First-principles data

[DFT (LDA)] YBiI6 (space group R3): V/N = 40 A^3/atom
[DFT (PBE)] C14 TaCo2: V/N = 13 A^3/atom [expt.: TaCo2 (Fd-3m): volume = 12.59 Å³/atom (diffraction)]
[DFT (LDA)] Li2CdGeO4 (space group Pmn21): V/N = 11 A^3/atom [expt.: volume = 11.65 Å³/atom (diffraction)]
[PBE+D3(BJ)] LiOH (space group P4/nmm): V/N = 8 A^3/atom [expt.: volume = 9.08 Å³/atom (diffraction)]